{"formula": "intermetallic SrCaGa₂(010) surface", "sg": "#38", "case": "8.2 Å thick layer", "xc": "HSE06", "density of states within about 0.2 eV of the Fermi level [states/eV per atom]": 0.448}
{"formula": "Al4CS4", "sg": "Cmc21", "xc": "MACE-MPA-0 (machine-learned potential)", "highest zone-centre vibration of the computed cell [cm⁻¹]": 702.3}
{"formula": "CoTeBr", "sg": "#59", "case": "isolated sheet, 1-layer", "xc": "PBEsol+DMFT", "largest lasting moment of a d shell in the paramagnet [μB]": 0.217, "largest instantaneous moment of a d shell [μB]": 1.372, "mass enhancement of the quasiparticles": 1.663}
{"formula": "Ti5Mo", "sg": "P-1", "case": "neutral Ti vacancy (13-fold site), 36-atom cell", "xc": "r2SCAN+SOC", "density of states within about 0.4 eV of the Fermi level [states/eV per atom]": 1.200}
{"formula": "W2Mo9", "sg": "C2/m", "xc": "SevenNet-l3i5 (machine-learned potential)", "volume [Å³/atom]": 16.0}
{"formula": "cesium potassium silver arsenide Cs₃KAg₂As₂", "sg": "#6", "xc": "MACE-MPA-0 (machine-learned potential)", "volume [Å³/atom]": 36.4}
{"formula": "Ga4Al3As7", "sg": "Imm2", "xc": "HSE06", "calculated widest gap near the Fermi level [eV]": 1.869, "calculated gap between filled and empty levels [eV]": 1.869}
{"formula": "PuO2", "sg": "Fm-3m", "case": "neutral O interstitial, 24-atom cell", "xc": "TM", "remark": "doubtful", "density of states within about 0.4 eV of the Fermi level [states/eV per atom]": 0.710, "spin polarisation near the Fermi level [%]": 100}
{"formula": "barium gold phosphide Ba₂AuP", "sg": "#225", "case": "(110) slab, 8.3 Å thick layer", "xc": "HSE06", "surface energy [J/m2]": 0.50}
{"formula": "scandium indium nitride ScInN₂", "sg": "#51", "xc": "PBEsol", "volume [Å³/atom]": 11.9}
{"formula": "Ti3Co4Cu", "sg": "R-3m", "case": "neutral Cu-on-Ti antisite (8-fold site), 32-atom cell, from the pure elements", "xc": "r2SCAN", "formation energy [eV]": 1.04}
{"formula": "MnCoGe", "sg": "P-62m", "case": "(10-10) surface, 15.8 Å film", "xc": "HSE06", "net magnetic moment [μB/atom]": 1.60}
{"formula": "magnesium zinc oxide MgZn₂O₃", "sg": "#31", "case": "neutral Mg antisite on the Zn site (site 2 of 2), supercell size: 48 atoms", "xc": "M08-SO", "calculated widest gap near the Fermi level [eV]": 5.462, "calculated gap between filled and empty levels [eV]": 5.462, "experimental value": "MgZn2O3 (alloy, P63mc): band gap = 3.99 eV (film, optical transmission)"}
{"formula": "BaSr4Ca", "sg": "P4/mmm", "case": "(110) surface, 6.7 Å film", "xc": "PET-MAD-S 1.6 (machine-learned potential)", "remark": "doubtful: the cells may differ in a second way, such as a distortion that only some of them made, so their differences needn't come from the stated change", "surface energy [J/m2]": 0.37}
{"formula": "strontium ruthenium silver phosphide SrRuAgP", "sg": "#129", "xc": "MACE-MPA-0 (machine-learned potential)", "volume [Å³/atom]": 22.4}
{"formula": "InSbSe₃", "case": "neutral Sb monovacancy in a sheet, supercell size: 35 atoms", "xc": "HSE06", "calculated widest gap near the Fermi level [eV]": 1.384, "calculated gap between filled and empty levels [eV]": 0.000}
{"formula": "yttrium silver selenide YAgSe₂", "sg": "#113", "case": "(001) slab, 12.8 Å thick layer", "xc": "r2SCAN", "electron affinity [eV]": 3.55}
{"formula": "rubidium gadolinium oxide RbGdO₂", "sg": "#166", "case": "(112̄0) slab, 5.3 Å thick layer", "xc": "HSE06", "largest spin moment on one atom [μB]": 6.933}
{"formula": "Ba₂ZnSi₂O₇", "sg": "#15", "xc": "r2SCAN-L", "remark": "doubtful: it includes the strain energy of another functional's geometry", "formation energy [eV/atom]": -2.89}
{"formula": "La3Ag5Zn6", "sg": "C2/m", "case": "neutral La vacancy (18-fold site), 28-atom cell", "xc": "r2SCAN", "mean outward shift of the defect site's first shell of neighbours [Å]": -0.026, "largest shift of a host atom [Å]": 0.249}
{"formula": "intermetallic FeRh₄Ni", "sg": "#6", "xc": "PBEsol", "density of states within about 0.4 eV of the Fermi level [states/eV per atom]": 1.371, "spin polarisation near the Fermi level [%]": 8.93, "largest spin moment on one atom [μB]": 2.849}
{"formula": "CaIr2Al9", "sg": "P6/mmm", "xc": "HSE06", "density of states within about 0.4 eV of the Fermi level [states/eV per atom]": 0.143}
{"formula": "intermetallic MgAuIn", "sg": "#216", "xc": "r2SCAN", "density of states within about 0.2 eV of the Fermi level [states/eV per atom]": 0.379, "mean Fermi velocity [10⁵ m/s]": 11.13}
{"formula": "CsAsH(010) surface", "sg": "#12", "case": "14.1 Å thick layer", "xc": "HSE06", "calculated band gap [eV]": 0.74}
{"formula": "Heusler ScPd₂Al", "case": "Si-on-Al substitution, sublattice concentration 1/8", "xc": "PBEsol", "density of states within about 0.4 eV of the Fermi level [states/eV per atom]": 0.499}
{"formula": "intermetallic WMo₂Cr", "sg": "#216", "xc": "PBEsol", "shear modulus (Hill average) [GPa]": 143.5, "Young's modulus (Hill average) [GPa]": 369.4, "elastic constant C11 [GPa]": 532.4, "elastic constant C12 [GPa]": 167.6, "elastic constant C44 [GPa]": 122.2, "Poisson's ratio (Hill average)": 0.287}
{"formula": "tantalum tungsten tin sulfide Ta₂WSnS₈", "sg": "#1", "case": "Se-on-S substitution (site 4 of 8), sublattice concentration 1/16", "xc": "rVV10", "substitution energy [eV]": 0.49}
{"formula": "bct Sn", "sg": "#139", "xc": "WC", "density of states within about 0.2 eV of the Fermi level [states/eV per atom]": 0.531, "mean Fermi velocity [10⁵ m/s]": 15.09}
{"formula": "CdHg2Te3", "sg": "P3m1", "case": "Au substituting for Hg (site 3 of 4), 1 in 12", "xc": "HSE06", "substitution energy [eV]": 0.94}
{"formula": "In2Si2O7", "sg": "Fd-3m", "xc": "SevenNet-0 (machine-learned potential)", "bulk modulus [GPa]": 232}
{"formula": "intermetallic WPt₆In", "sg": "#123", "case": "neutral W monovacancy, supercell size: 32 atoms", "xc": "MS1", "density of states within about 0.4 eV of the Fermi level [states/eV per atom]": 0.535}
{"formula": "intermetallic Mn₂CoAl", "sg": "#216", "case": "Pd-on-Co substitution, sublattice concentration 1/8", "xc": "PBEsol", "remark": "doubtful", "net spin moment of the cell [μB]": 17, "largest spin moment on one atom [μB]": 2.514}